Calculated properties

## zirconium nitride chloride (ZrNCl) (R-3m, rhombohedral), -1.5% (0001) biaxial strain
r2SCAN+D3(BJ) results
a-axis length: 3.550 Å
cell length c: 27.86 Å
crystal density: 4.609 g/cm^3
nearest-neighbor distance averaged over all atoms: 2.315 Å
shortest N nearest-neighbour distance: 2.104 Å
distance from N to its farthest first-shell neighbor: 2.196 Å
experimental value: unstrained ZrNCl (R-3m): a = 3.605, c = 27.672 Å (single crystal, single-crystal X-ray diffraction)

## PbCdS2 (P4/mmm, tetragonal), under 1.5 GPa
PBE results
a-axis length: 4.044 Å
cell length c: 5.712 Å
crystal density: 6.823 g/cm^3
nearest-neighbor distance averaged over all atoms: 2.856 Å
shortest Cd nearest-neighbour distance: 2.856 Å
distance from Cd to its farthest first-shell neighbor: 2.859 Å

## HfSnS4 (Cmmm, orthorhombic)
PBEsol results
a-axis length: 8.457 Å
b-axis length: 8.591 Å
cell length c: 3.724 Å
crystal density: 5.223 g/cm^3
nearest-neighbor distance averaged over all atoms: 2.501 Å

## KNaI2 (R-3m, rhombohedral), -1.5% (0001) biaxial strain
PBEsol results
a-axis length: 4.643 Å
cell length c: 23.75 Å
crystal density: 3.549 g/cm^3
nearest-neighbor distance averaged over all atoms: 3.279 Å
shortest Na nearest-neighbour distance: 3.222 Å
distance from Na to its farthest first-shell neighbor: 3.222 Å

## monoclinic cobalt diantimonide (P21/c, monoclinic), -0.5% axial strain in the [100] direction
PBE results
a-axis length: 6.498 Å
b-axis length: 6.416 Å
cell length c: 6.563 Å
crystal density: 8.223 g/cm^3
nearest-neighbor distance averaged over all atoms: 2.537 Å
shortest Co nearest-neighbour distance: 2.513 Å
experimental value: CoSb2 (P21/c): a = 6.508, b = 6.388, c = 6.543 Å (powder, on the paper's own axes); unstrained CoSb2 (P21/c): density 8.34 g/cm³ (300 K)

## RbTe2Se6 (R-3m, rhombohedral)
r2SCAN results
a-axis length: 9.545 Å
cell length c: 24.12 Å
crystal density: 4.265 g/cm^3
nearest-neighbor distance averaged over all atoms: 2.716 Å
shortest Te nearest-neighbour distance: 2.682 Å
distance from Te to its farthest first-shell neighbor: 3.060 Å

## Pb6ZnSe7 (R-3m, rhombohedral)
PBEsol results
a-axis length: 4.225 Å
cell length c: 72.79 Å
crystal density: 8.240 g/cm^3
nearest-neighbor distance averaged over all atoms: 2.973 Å

## CoNi (P4/mmm)
PBEsol results
a-axis length: 2.443 Å
cell length c: 10.41 Å
crystal density: 9.427 g/cm^3
nearest-neighbor distance averaged over all atoms: 2.442 Å
shortest Ni nearest-neighbour distance: 2.443 Å
distance from Ni to its farthest first-shell neighbor: 2.459 Å

## BaGdCuTe3 (Cmcm, orthorhombic)
PBE+U results
a-axis length: 4.468 Å
b-axis length: 14.97 Å
cell length c: 11.55 Å
experimental value: a = 4.42, b = 14.693, c = 11.36 Å (single crystal, 100.15 K, synchrotron single-crystal X-ray diffraction, on the paper's own axes)

## PdAu2In3 (R3m, rhombohedral), +0.5% (0001) biaxial strain
PBE results
a-axis length: 4.629 Å
cell length c: 22.45 Å
crystal density: 10.10 g/cm^3
nearest-neighbor distance averaged over all atoms: 2.763 Å
shortest In nearest-neighbour distance: 2.721 Å
distance from In to its farthest first-shell neighbor: 3.474 Å

## MgZnCu (Imma), +1.2% uniaxial strain along [100]
LDA results
a-axis length: 4.969 Å
b-axis length: 4.955 Å
cell length c: 6.885 Å
crystal density: 6.003 g/cm^3
nearest-neighbor distance averaged over all atoms: 2.585 Å
shortest Mg nearest-neighbour distance: 2.839 Å

## MnCo2NiAl4 (Pmmm, orthorhombic), P4/mmm atomic arrangement
PBEsol results
a-axis length: 2.811 Å
b-axis length: 5.743 Å
cell length c: 5.744 Å
crystal density: 6.078 g/cm^3
nearest-neighbor distance averaged over all atoms: 2.469 Å